Simulation summary

r2SCAN+U gives tetragonal Sr₃Cr₂O₆ [I4/mmm, #139] a mean atomic volume of 13.7 A^3/atom. r2SCAN+rVV10 predicts that NaZn2GaSe4 [I-4] has a mean atomic volume of 24.3 A^3/atom. r2SCAN predicts that orthorhombic MgSiN₂ has a mean atomic volume of 10.6 A^3/atom. r2SCAN gives LaPt2GaSi [P4/nmm] a mean atomic volume of 18.9 A^3/atom. r2SCAN+U+rVV10 predicts that Sr4V4O11 [Pm] has a mean atomic volume of 12.3 A^3/atom. r2SCAN gives tetragonal Ti₂N [P4/nmm, #129] a mean atomic volume of 12.2 A^3/atom. As measured, Ti2N (I41/amd) has a volume of 12.58 Å³/atom (diffraction). r2SCAN+U predicts that Cu5O2(PO4)2 [P-1] has a mean atomic volume of 11.1 A^3/atom. As measured, Cu5O2(PO4)2 (P-1) has a volume of 11.35 Å³/atom (diffraction). r2SCAN predicts that orthorhombic Cd₂ZnS₃ [Imm2, #44] has a mean atomic volume of 23.3 A^3/atom.